Computed values

CaHf2O5 (Cmcm), -1.5% biaxial strain in the (001) plane; DFT-LDA (remark: doubtful); CBM effective mass 1.88 mₑ
MgZnSiO4 (I2_12_12_1); DFT (PBEsol); E_f -2.49 eV atom⁻¹
ordered W0.25Mo0.75O3 (Pm); rev-vdW-DF2; shortest center-to-vertex distance in the O coordination polyhedron 1.680 Å; longest O bond length in the first coordination shell 1.955 Å
Sn2GeSiO8 (I-4), +0.75% biaxial strain in the (100) plane; DFT (PBEsol); CBM effective mass 0.20 mₑ
ordered NbAs0.5P0.5 (Pc); PET-OMAD-S+D3(BJ) (machine-learned potential); atomic volume 15.8 Å^3/atom
rutile MgF2 (P42/mnm), +1% biaxial strain in the (001) plane; r2SCAN meta-GGA; computed minimum vertical band gap 7.722 eV; vs observed: unstrained MgF2 (P42/mnm): band gap 12.2 eV
α-quartz silicon(IV) oxide (P3_121); DFT (PBEsol); lowest optical phonon frequency at Γ (imaginary shown as negative) 121.8 1/cm
KCuO2 (Cmcm); DFT (PBEsol) (remark: doubtful); lattice parameter a 4.461 Å; vs observed: a = 4.375, b = 11.699, c = 5.417 Å (diffraction, on the paper's own axes)
rock-salt boron nitride; GW (G0W0 from PBE); computed band gap 1.54 eV; vs observed: BN (h-BN, P63/mmc): band gap 6.1 eV
ordered WSe1.5S0.5, 2D form; DFT (PBE) (remark: without LO-TO splitting); highest-frequency Γ mode without LO–TO splitting 388 1/cm
HfMoVC2 (R3m); SCAN (remark: doubtful: it includes the strain energy of another functional's geometry); E_f -0.52 eV atom⁻¹
Hf4AuCu (C2/m); DFT (PBE); density of states N(E) averaged over approximately E_F ± 0.2 eV 0.493 states/eV per atom
ordered Hf0.6Zr0.4C (C2/m), uniaxially strained by +0.8% along [001]; DFT (PBE); atomic volume 12.8 Å^3/atom
YScIn2N4 (I4/mmm); SevenNet-l3i5 (machine-learned potential) (remark: without LO-TO splitting); highest-frequency Γ mode without LO–TO splitting 468 1/cm
Ge2ZrTiO6 (P4mm); MACE-MPA-0 (machine-learned potential); atomic volume 13.6 Å^3/atom
Hf3TaS6Se2, 2D form, biaxial in-plane strain ε = +1.5%; MACE-MPA-0 (machine-learned potential); ΔE vs. the undeformed cell 4.684 meV per atom; average in-plane stress (tensile positive) 1.263 N/m